DFT results

| Formula | Space group | Functional | V/N [A^3/atom] | experiment |
|---|---|---|---|---|
| L12 TaIr3 | - | DFT-PBE | 15.1 | volume = 14.70 Å³/atom (diffraction) |
| BaY2PdO5 | P4/mbm | DFT-r2SCAN | 13.9 | volume = 13.78 Å³/atom (diffraction) |
| Ba2PdF6 | Cmce | r²SCAN+rVV10 | 17.9 | volume = 18.02 Å³/atom (diffraction) |
| OsAl3 | P6_3/mmc | DFT-PBE | 15.7 | - |
| SnS | P213 | DFT-r2SCAN | 27.6 | SnS (Pnma): volume = 24.19 Å³/atom (diffraction) |
| K2Na2Ca3H10 | I4/mmm | DFT-r2SCAN | 17.0 | - |
| YScO2Te | Cmmm | DFT-HSE06 | 17.7 | - |
| Cs2ZnI4 | P21/m | r²SCAN+rVV10 | 45.1 | - |